Within DFT (PBE), Al4PAs3 (Amm2) is found to have a theoretical E_gap of 1.3 eV. Within HSE06@PBE, MoWS4 (#187) (biaxially strained by -1% in the (0001) plane) is found to have a theoretical E_gap of 1.3 eV. Experiment gives unstrained MoWS4 (alloy, P63/mmc) a band gap of 1.4 eV (photoluminescence at ambient conditions). Within HSE06@PBE, LiYPCl (R3m) is found to have a theoretical E_gap of 2.7 eV. Within hybrid DFT (HSE06), a freestanding sheet of PbO is found to have a theoretical E_gap of 3.4 eV.